{"formula": "gamma-GaSe", "sg": "R3m", "case": "2D sheet, 3 monolayers", "xc": "PET-OMat-S+D3(BJ) (machine-learned potential)", "cleavage energy [J/m^2]": 0.32}
{"formula": "monoclinic InGa7Al2As10", "sg": "Pm", "xc": "DFT (PBE)", "mixing enthalpy with respect to Cm In4AlAs5 and Cm Ga4AlAs5 [meV atom⁻¹]": 7.258}
{"formula": "monoclinic TiSn2S6", "sg": "C2/m", "xc": "DFT (r2SCAN)", "remark": "doubtful: it includes the strain energy of another functional's geometry", "formation enthalpy [eV per atom]": -0.78}
{"formula": "tetragonal Zn5S4Te", "sg": "I-4m2", "xc": "PET-OMat-S (machine-learned potential)", "arithmetic mean of the Voigt and Reuss shear moduli [GPa]": 29.22, "polycrystalline Young's modulus (Hill) [GPa]": 75.72, "single-crystal elastic constant C11 [GPa]": 111.0, "single-crystal elastic constant C12 [GPa]": 25.79, "single-crystal elastic constant C13 [GPa]": 49.51, "single-crystal elastic constant C33 [GPa]": 84.73}
{"formula": "CdHgSeTe", "sg": "P3m1", "case": "neutral F interstitial, 36-atom cell", "xc": "DFT (r2SCAN)", "largest atomic shift in the host crystal [Å]": 0.397}
{"formula": "orthorhombic CoPtSi2(010) surface", "sg": "Pmc2_1", "case": "11.8-Å-thick slab", "xc": "DFT (r2SCAN)", "work function [eV]": 4.73}
{"formula": "D023 ZrAl3(100) surface", "case": "10.0-Å-thick slab", "xc": "DFT (LDA)", "DOS within ~0.2 eV of EF [states/eV per atom]": 0.426}
{"formula": "orthorhombic In3GaSb2P2", "sg": "Cmm2", "xc": "DFT (r2SCAN)", "longitudinal sound velocity vl (polycrystalline) [km s⁻¹]": 4.290, "transverse elastic wave velocity in the polycrystal [km s⁻¹]": 2.387, "θD from the mean sound velocity [K]": 258.6}
{"formula": "tetragonal TiNbW2Al12", "sg": "I4/mmm", "case": "neutral Ti_{W}, 32-atom supercell, referenced to the pure elements", "xc": "PET-OMAD-S (machine-learned potential)", "formation enthalpy [eV]": -1.23}
{"formula": "triclinic Cd6S5Te", "sg": "P1", "xc": "DFT (PBEsol)", "atomic volume [Å^3/atom]": 26.2}
{"formula": "hexagonal ZrN(10-10) surface", "sg": "P6_3/mmc", "case": "11.0-Å-thick slab", "xc": "DFT (PBEsol)", "work function [eV]": 3.43, "lab value": "ZrN (Fm-3m): work function 3.9 eV"}
{"formula": "Cu2GaBi", "sg": "P-6m2", "case": "(11-20) surface, 4.1 Å film", "xc": "DFT (PBEsol)", "E_surf [J/m^2]": 0.66}
{"formula": "orthorhombic In2GaTe3", "sg": "Immm", "case": "neutral V_{Te} (site 1 of 2), 30-site supercell", "xc": "DFT (r2SCAN)", "average outward displacement of the defect's nearest neighbors [Å]": 0.153, "largest atomic shift in the host crystal [Å]": 0.289}
{"formula": "monoclinic OsFeSb3As", "sg": "Pm", "xc": "DFT (PBE)", "DOS within ~0.4 eV of EF [states/eV per atom]": 0.475}
{"formula": "rhombohedral In4Al3GaSe12", "sg": "R3", "case": "neutral Ga_{In} (site 2 of 4), 40-atom supercell, referenced to the pure elements", "xc": "r²SCAN+rVV10", "remark": "doubtful: it includes the strain energy of another functional's geometry", "formation enthalpy [eV]": 0.56}
{"formula": "3R-MoTe2", "sg": "R3m", "case": "sheet, 3 layers", "xc": "PBE0@PBE", "remark": "doubtful", "electron affinity [eV]": 3.34, "lab value": "MoTe2 (P63/mmc): electron affinity 4.14 eV (film, 5.6 nm, UPS valence edge combined with the Tauc gap)"}
{"formula": "cubic Cs2ZrI6(111) surface", "sg": "Fm-3m", "case": "20.0-Å-thick slab", "xc": "DFT (PBE)", "E_vac − E_VBM [eV]": 5.40}
{"formula": "inverse Heusler Mn2RuSi", "xc": "DFT (r2SCAN)", "remark": "doubtful", "net magnetization [μB/atom]": 0.50}
{"formula": "monoclinic MoSeTe", "sg": "Pm", "case": "2D sheet, 2 monolayers", "xc": "PBE+D3(BJ)", "cleavage energy [J/m^2]": 0.55}
{"formula": "HfZrTi2O8", "sg": "Imm2", "xc": "DFT (r2SCAN)", "calculated Eg (direct) [eV]": 2.906}
{"formula": "rhombohedral MgInAlO4", "sg": "R3m", "case": "neutral In_{Mg}, 28-atom supercell, referenced to the pure elements", "xc": "DFT (PBEsol)", "formation enthalpy [eV]": 4.30}
{"formula": "PbO", "case": "2D sheet", "xc": "WC", "electron affinity [eV]": 2.03}
{"formula": "trigonal In3PSb2", "sg": "P3m1", "case": "Te_{Sb} (site 1 of 2), 1 in every 8 substituted", "xc": "DFT (r2SCAN)", "unit-cell parameter a [Å]": 4.514, "lattice constant c [Å]": 11.02, "mean dopant–neighbour distance over the 4 closest atoms [Å]": 2.926, "ΔV_atom/V_atom [%]": 1.471}
{"formula": "1T-SnSSe", "case": "2D sheet, layer count 1", "xc": "r²SCAN+D3(BJ)", "remark": "doubtful", "electron affinity [eV]": 5.37}
{"formula": "tetragonal ZrO2(100) surface", "sg": "P4_2/nmc", "case": "5.4-Å-thick slab", "xc": "DFT (r2SCAN)", "E_vac − E_VBM [eV]": 4.98}
{"formula": "orthorhombic NbVP2(010) surface", "sg": "Imm2", "case": "8.2-Å-thick slab", "xc": "DFT (PBE)", "E_surf [J/m^2]": 2.63}
{"formula": "monoclinic AgCu6(001) surface", "sg": "C2/m", "case": "17.2-Å-thick slab", "xc": "DFT (r2SCAN)", "avg. NN distance rNN [Å]": 2.513, "film thickness measured between the outermost atomic centers [Å]": 16.38, "minimum atomic pair distance r_min [Å]": 2.458}
{"formula": "tetragonal ZrCuSiAs(100) surface", "sg": "P4/nmm", "case": "3.6-Å-thick slab", "xc": "DFT (LDA)", "DOS within ~0.2 eV of EF [states/eV per atom]": 0.693}
{"formula": "monoclinic AgInBr4", "sg": "P2_1/c", "xc": "PET-OMat-S+D3(BJ) (machine-learned potential)", "bulk modulus K [GPa]": 27}
{"formula": "trigonal Mg3CdZn2O6", "sg": "P3m1", "case": "Ni_{Zn} (site 1 of 2), 1 in every 6 substituted", "xc": "LAK", "remark": "doubtful: the moment doesn't fit the electron count, so bands are partly filled on this k-mesh", "calculated widest gap in the density of states around EF [eV]": 1.480, "calculated E_gap (HOMO-LUMO) [eV]": 0.000}
{"formula": "orthorhombic Ni2GeSi(010) surface", "sg": "Pmc2_1", "case": "17.2-Å-thick slab", "xc": "MACE-MPA-0 (machine-learned potential)", "E_surf [J/m^2]": 1.86}
{"formula": "orthorhombic MnFeSSe", "sg": "Pmm2", "case": "2D sheet, layer count 1", "xc": "vdW-DF-cx", "remark": "doubtful", "net magnetization [μB/atom]": 0.38}